DFT results

As measured, Ga0.75Al0.25As (alloy, F-43m) has a band gap of 1.81 eV (film, 300 K, direct, reflectivity). When Ga3AlAs4 (P3m1) is calculated with PBE0@PBE, the calculated band gap is 1.75 eV. We ran PBEsol+U on TiSnO4 (P2_1/c) and found that its calculated band gap is 2.22 eV. When Al2NP (11-20) (P3m1) (film 8.7 angstroms in thickness) is calculated with MACE-MPA-0 (machine-learned potential), the surface energy is 0.59 J/m2. When the (100) surface of In3Al2As5 (Imm2) (6.3 Å film) is calculated with DFT-LDA, the ionization potential is 5.36 eV. When a 2D sheet of InS (P-6m2) (number of layers: 3) is calculated with HSEsol, the electron affinity is 4.57 eV. Experimentally, CdS (P63mc) has an ionisation energy of 7.21 eV. We ran DFT (PBE) on the (10-10) surface of wurtzite CdS (P63mc) (14.6 Å film) and found that its ionization potential is 5.95 eV. Experiment gives Ti3Ni4 (R-3) a = 11.177, c = 5.058 Å (293 K, diffraction). We ran DFT (PBE) on Ti3Ni4 (R-3) and found that its lattice constant a is 11.26 Å and its lattice constant c is 5.052 Å. When the (010) surface of Mo2NiB2 (Immm) (9.0 Å film) is calculated with DFT-LDA, the surface energy is 3.57 J/m2. We ran DFT (PBE) on Sc substituting for Nb in NbSiC2 (P63mc) (1 in 8) and found that its substitution energy is -0.75 eV. When the (010) surface of Fe3CoPdNi (Amm2) (5.6 Å film) is calculated with DFT (PBEsol) (remark: doubtful: it includes the strain energy of another functional's geometry), the surface energy is 2.47 J/m2. We ran r2SCAN+D3(BJ) on a 2D sheet of Ga4Se3S (Cm) (number of layers: 2) and found that its hole mass (harmonic mean over directions) is 3.302 m_e. When substitutional zirconium on the hafnium site in Hf3GeO8 (P-43m) (1 of 6 replaced) is calculated with SevenNet-0 (machine-learned potential), the substitution energy is 0.62 eV. When a neutral P-on-In antisite (site 1 of 4) in In4GaP3As2 (Cm) (30-atom cell) is calculated with DFT (PBEsol) (remark: doubtful), the net spin moment of the cell is 0.102 μB and the largest spin moment on one atom is 0.015 μB. When substitutional boron on the nitrogen site (next to 1 Hf and 5 Ti) in TiHfCN (P4mm) (1 of 8 replaced) is calculated with MACE-MPA-0 (machine-learned potential), the substitution energy is 3.05 eV. When a 2D sheet of beta-TeO2 (thickness 1 layer) is calculated with PBE+D3(BJ), the hole mass (harmonic mean over directions) is 0.690 m_e. We ran DFT (r2SCAN) on orthorhombic Ca2Ge (010) (film 4.8 angstroms in thickness) (remark: doubtful) and found that its work function is 2.12 eV. We ran DFT (PBEsol) on NaLiTa2O6 (R3) and found that its bulk modulus is 121 GPa. We ran DFT (PBEsol) on hcp Co (0001) (P6_3/mmc) (film 10.1 angstroms in thickness) and found that its density of states within about 0.2 eV of the Fermi level is 0.997 states/eV per atom, its spin polarisation near the Fermi level is -68.38 % and its largest spin moment on one atom is 1.791 μB. When TiO2 (rutile, P42/mnm) is measured, the electron affinity is 4 eV. We ran DFT (PBEsol) on the (010) surface of brookite TiO2 (Pbca) (9.2 Å film) and found that its electron affinity is 5.31 eV. We ran DFT (PBE) on MgHg2 (100) (I4/mmm) (film 3.9 angstroms in thickness) and found that its work function is 3.81 eV. When CuGaSSe (I-42d) is measured, the band gap is 2.08 eV (experimental value quoted from Samanta). When CuGaSSe (Cc) is calculated with DFT (PBE), the calculated band gap is 0.48 eV. Experimentally, NbTe4 (P4/mcc) has a volume of 28.88 Å³/atom (diffraction). When NbTe4 (P4/mcc) is calculated with PET-OMat-S (machine-learned potential), the volume is 30.0 Å³/atom. We ran PET-OMAD-S (machine-learned potential) on C40 HfSn2 (0001) (film 7.7 angstroms in thickness) and found that its surface energy is 1.24 J/m2. When BiSbSTe2 (R3m) is calculated with r2SCAN+D4, the hole mass (harmonic mean over directions) is 0.135 m_e. When CdZn5S3Te3 (P3m1) is calculated with hybrid DFT (HSE06), the calculated widest gap near the Fermi level is 0.691 eV and the calculated gap between filled and empty levels is 0.691 eV. As measured, bulk NiAl (CsCl structure, Pm-3m) has a band gap of 0 eV (metallic, no gap). When the (11-20) surface of NiAl (R-3m) (9.5 Å film) is calculated with DFT (PBE), the calculated band gap is 0.00 eV. We ran DFT (PBEsol) on the (11-20) surface of AuCuSn2 (P-6m2) (10.8 Å film) and found that its work function is 4.21 eV. When Ni substituting for Ag in AgIn3 (P63/mmc) (1 in 6) is calculated with PW91, the density of states within about 0.4 eV of the Fermi level is 0.425 states/eV per atom. We ran DFT (r2SCAN) on a neutral phosphorus monovacancy in Al5PAs4 (R3m) (40-site supercell) (remark: doubtful: the moment doesn't fit the electron count, so bands are partly filled on this k-mesh) and found that its net spin moment of the cell is 0.779 μB and its largest spin moment on one atom is 0.054 μB. We ran DFT (PBEsol) on a (0001) film of MgAl2 (about 7 Å thick ({111} on the underlying cubic axes), with Cd for the outermost Al) and found that its mean distance to the nearest neighbour is 2.960 Å, its height between the outermost atoms is 5.436 Å and its distance from a replaced site to the nearest atom of the rest of the film is 3.211 Å. When NbVO5 (Cc) is calculated with DFT (PBEsol), the calculated widest gap near the Fermi level is 2.054 eV and the calculated gap between filled and empty levels is 2.054 eV. We ran DFT (PBEsol) on DyMn2Si2 (I4/mmm) and found that its formation energy is -0.65 eV/atom.